First-principles data

SevenNet-l3i5 (machine-learned potential) predicts that Sc2Pt8Bi (P4/mmm) has an elastic constant C44 of 23.35 GPa, a Poisson's ratio (Hill average) of 0.373, a longitudinal speed of sound in a polycrystal of 3.467 km/s, a transverse speed of sound in a polycrystal of 1.560 km/s and an elastic Debye temperature of 200.5 K.
SevenNet-0 (machine-learned potential) predicts that Gd2Pd6In (P-3m1) has a bulk modulus of 96 GPa.
r2SCAN+SOC gives Ag6CdIn (P4/mmm) a volume of 18.1 Å³ per atom.
MACE-MPA-0 (machine-learned potential) predicts that Pb6STe5 (C2/m) (remark: without LO-TO splitting) has a highest zone-center phonon frequency of 180 cm⁻¹.
r2SCAN gives LiAgIn2Se4 (Fmm2) a density of 5.071 g/cm³ and a mean distance to the nearest neighbour of 2.568 Å.
HSE06 predicts that Ni2In-type strontium fluoride (at 12 GPa) has a theoretical band gap of 8.80 eV.
r2SCAN predicts that Nb8Mn (Fmmm) (at 4 GPa) has a density of states within about 0.2 eV of the Fermi level of 1.081 states/eV per atom.
rSCAN gives rock-salt AlP (Fm-3m) a volume of 15.9 Å³ per atom.
r2SCAN+D3(BJ) predicts that Hf4Se7Te (P3m1) has a formation energy of -1.48 eV per atom.
PBEsol gives MgTiCdGa (Pmmm) (-1.5% biaxial strain in the (010) plane, other dimensions held) a density of states within about 0.2 eV of the Fermi level of 0.469 states/eV per atom, a mean Fermi velocity of 4.279 10⁵ m/s, an energy relative to the unstrained cell of 5.996 meV/atom and a mean in-plane stress, positive in tension of -3.418 GPa.
LAK predicts that hcp Hf (P63/mmc) has a density of states within about 0.2 eV of the Fermi level of 0.580 states/eV per atom and a mean Fermi velocity of 5.144 10⁵ m/s.
SevenNet-0 (machine-learned potential) gives Zr6WPd (I4/mmm) a shear modulus (Hill average) of 9.45 GPa, a Young's modulus (Hill average) of 27.52 GPa, an elastic constant C11 of 133.7 GPa, an elastic constant C12 of 101.3 GPa, an elastic constant C13 of 94.04 GPa and an elastic constant C33 of 103.5 GPa.
r2SCAN0 predicts that tetragonal strontium hafnate (+1.5% uniaxial strain along [110]) has a theoretical band gap of 6.71 eV. As measured, unstrained SrHfO3 (cubic perovskite, Pm-3m) has a band gap of 6.1 eV.
optB88-vdW+U gives C7H4NiO2S7 (C2/c) (at 4 GPa) a volume of 12.7 Å³ per atom. In the lab, C7H4NiO2S7 (C2/c) at ambient pressure shows a volume of 15.38 Å³/atom (diffraction).
PBEsol gives cadmium zirconate (R-3) (at 6 GPa) a volume of 12.6 Å³ per atom.
PBEsol gives Sr4CaO5 (I4/m) a lowest optical phonon at the zone centre (negative if imaginary) of 120.6 cm⁻¹.
rev-vdW-DF2 predicts that NbOBr2I (C2) has a hole mass (harmonic mean over directions) of 2.353 m_e.
N12 predicts that Li2GaMnSe4 (P2/m) (spins alternating (100) planes) has a density of states within about 0.4 eV of the Fermi level of 0.479 states/eV per atom and a largest spin moment on one atom of 3.176 μB.
HSE06 gives LaAu4Ag (F-43m) (remark: without LO-TO splitting) a highest zone-center phonon frequency of 201 cm⁻¹.
HSE06 predicts that KInBr3 (R3) has a volume of 37.6 Å³ per atom.
r2SCAN predicts that Heusler TiRu2Ga has a bulk modulus of 232 GPa.
LDA gives C4H10Br2CuN10 (P-1) (at 4 GPa) a net magnetic moment of 0.04 μB per atom.
PBEsol predicts that BaNa2GeSSe3 (Cm) (-1% biaxial strain in the (001) plane) has a mean electron effective mass of 0.45 electron masses.
PBEsol+SOC predicts that La2Pd2Sn (P4/mbm) (on the lattice of U2Pd2Sn) has a density of states within about 0.2 eV of the Fermi level of 0.615 states/eV per atom.
HSE06+D3 predicts that C24H18N6 (P-1) has a theoretical band gap of 0.59 eV.
PBEsol predicts that B20 chromium monogermanide (P2_13) (-2% biaxial strain in the (001) plane) has a volume of 12.7 Å³ per atom.
HSE06 gives Sn3SeTe2 (P3m1) (P3m1 order with 33% unlike pairs) a theoretical band gap of 0.00 eV.
vdW-DF-cx predicts that YInCl6 (C2/c) has an energy relative to the C2 order of -7.127 meV/atom.
r2SCAN predicts that CaBi2HfO6 (R3) has an elastic constant C33 of 103.8 GPa, an elastic constant C44 of 32.44 GPa, a Poisson's ratio (Hill average) of 0.367, a longitudinal speed of sound in a polycrystal of 3.750 km/s, a transverse speed of sound in a polycrystal of 1.720 km/s and an elastic Debye temperature of 234.5 K.
r2SCAN gives Sr2PtCoSi2 (P-4m2) (+0.8% biaxial strain in the (001) plane) a lattice constant a of 3.981 Å, a lattice constant c of 9.078 Å, a density of 5.603 g/cm³, a mean distance to the nearest neighbour of 2.640 Å, a shortest distance from Sr to its first shell of neighbours of 3.181 Å and a longest distance from Sr to its first shell of neighbours of 3.408 Å.
MS0 predicts that Pb4GaTaO8 (Cmmm) has a mean electron effective mass of 0.35 electron masses.
r2SCAN+D3(BJ)-ATM predicts that Ca6SO2Br6 (P-31m) has a theoretical smallest direct gap of 4.165 eV.